| Formula | Space group | Case | Theory | Remark | Result | experiment |
|---|---|---|---|---|---|---|
| ZnAlAsSe | R3m, No. 160 | - | PET-OMat-S (machine-learned potential) | - | ΔEf -0.60 eV per atom | - |
| LaAu2Si2 | I4/mmm, No. 139 | - | PET-OMat-S (machine-learned potential) | - | volume per atom 20.4 A^3/atom | volume 19.15 Å³/atom (diffraction) |
| ZrTi2Pd3Si3 | P3m1, No. 156 | - | GGA-PBEsol | - | bulk elastic modulus 156 GPa | - |
| Sr2HgO2Cl2 | C2/m, No. 12 | -0.5% biaxial strain in the (001) plane | r2SCAN meta-GGA | - | volume per atom 22.0 A^3/atom | - |
| TaAu5 | P-62m, No. 189 | - | r2SCAN meta-GGA | - | phonon contribution to the basal-plane electrical resistivity at 300 K 14.50 micro-ohm cm; c-axis resistivity due to electron-phonon scattering at 300 K 19.15 micro-ohm cm; λe-ph 0.254; electron mean free path at 300 K 11.86 nm | - |
| NaCdGaTe3 | Cm, No. 8 | - | r2SCAN meta-GGA | - | lowest zone-centre optic mode frequency (negative when imaginary) 22.46 cm⁻¹ | - |
| In6AlAs6Sb | R3m, No. 160 | at 1 GPa | r2SCAN meta-GGA | without LO-TO splitting | highest optical phonon frequency at Γ 361 cm⁻¹ | - |
| SrSn2 | P-3m1, No. 164 | - | GGA-PBEsol | - | ΔEf -0.56 eV per atom | - |